First-principles data

(11-20) ordered ZnS$_{0.5}$Te$_{0.5}$ surface (#160), t$_{film}$ = 6.1 Å by WC => E$_{vac}$ − E$_{CBM}$ 3.73 eV
AlB$_5$N$_6$ (#189) by vdW-DF-C09 (remark: doubtful: it includes the strain energy of another functional's geometry) => BN–AlN mixing energy (P-6m2 endmembers as reference) 163.9 meV atom⁻¹
FeCo$_2$, (0001) thin film, around 12 Å thick, {111} surface in the parent cubic setting by LDA => near-Fermi-level density of states (DOS, window half-width ≈ 0.2 eV) 1.384 states/eV per atom, near-E$_F$ spin polarization -58.27 %, max. atomic spin moment m$_s$ 2.346 Bohr magnetons
Pt3TeSe5 (P3m1), Bi substituting for Se (site 3 of 5), 1 in 20 by PET-OMat-S (machine-learned potential) (remark: doubtful: it includes the strain energy of another functional's geometry) => substitution energy 0.32 eV
Ga$_2$Al$_4$SbPAs$_4$ (#21) by PBE+D3(BJ) => V/N 23.4 Å³ per atom
CoPdTe$_4$ (#10), neutral Pd monovacancy (VPd), vs. pure elements, 24 atoms/cell by MACE-MPA-0 (machine-learned potential) => E$_f$ 1.41 eV
GeSiCSn (#156) by PBE => lattice parameter a 3.750 angstrom, c-axis length 6.243 angstrom
In2Al2P3As (Pm) by HSE06@PBE => computed energy band gap 1.70 eV
RhAsI (#156), Sn atom occupying an As lattice site (SnAs), 1/9 substitution by rev-vdW-DF2 => near-Fermi-level density of states (DOS, window half-width ≈ 0.4 eV) 0.459 states/eV per atom
(100) ScVB$_2$ surface (#31), t$_{film}$ = 9.2 Å by PBEsol => surface energy γ 2.74 J/m²
(10-10) Hf$_3$Sb$_2$S$_3$ surface (#189), t$_{film}$ = 12.5 Å by LDA => work function 4.61 eV
LiC (#71), neutral H interstitial ($\mathrm{H_{i}}$), 32-atom supercell at -1.2% equibiaxial strain parallel to (001), Li-rich growth conditions by PBEsol => E$_f$ 1.13 eV
C54 TiGe2 (Fddd), (001) surface, 10.9 Å film by PBEsol => near-Fermi-level density of states (DOS, window half-width ≈ 0.2 eV) 0.717 states/eV per atom
ordered W$_{0.5}$Mo$_{0.5}$Se$_2$ (#9), two-dimensional structure, 1-layer-thick film by PBE+D3(BJ) => E$_{vac}$ − E$_{VBM}$ 5.17 eV
(11-20) HfMoN$_2$ surface (#187), t$_{film}$ = 5.4 Å by PET-OMAD-S (machine-learned potential) => surface energy γ 1.26 J/m²
(001) CaMgO$_4$ surface (#14), t$_{film}$ = 5.2 Å by PBEsol => computed smallest direct gap 3.222 eV
Al6As3SbP2 (Cm), (010) surface, 12.1 Å film by PBEsol => average distance from each atom to its closest neighbor 2.409 angstrom, distance between the top and bottom atomic planes of the slab 10.67 angstrom, minimum atomic pair distance r$_{min}$ 2.331 angstrom
wolframite InTaO4 (P2/c) by r2SCAN+rVV10 => V/N 12.0 Å³ per atom [measured: volume = 11.98 Å³/atom (diffraction)]
TlAlPAs (#156), neutral Tl self-interstitial ($\mathrm{Tl_{i}}$), vs. pure elements, 36 atoms/cell by PBEsol (remark: doubtful) => E$_f$ 2.06 eV
Pb2SSe (P4/mmm), (110) surface, 6.0 Å film by HSEsol => computed energy band gap 1.81 eV [measured: bulk PbS0.5Se0.5 (alloy, Fm-3m): band gap = 0.33 eV (300 K)]
(111) Au surface (#225), t$_{film}$ = 11.8 Å by PBEsol+D3(BJ) (remark: doubtful: it includes the strain energy of another functional's geometry) => surface energy γ 1.77 J/m² [measured: Au (Fm-3m): mean surface energy = 1.35 J/m² (solid-vapor)]
(100) ordered Ta$_{0.5}$Nb$_{0.5}$Se$_4$ surface (#89), t$_{film}$ = 6.0 Å by LDA (remark: doubtful: it includes the strain energy of another functional's geometry) => surface energy γ 0.27 J/m²
BN, two-dimensional structure by PET-OMat-S (machine-learned potential) => mean in-plane stiffness (2D Young's modulus) 271.6 N/m
HfO$_2$ (#18) by optB88-vdW => V/N 11.0 Å³ per atom [measured: HfO2 (P21/c): volume = 11.53 Å³/atom (diffraction)]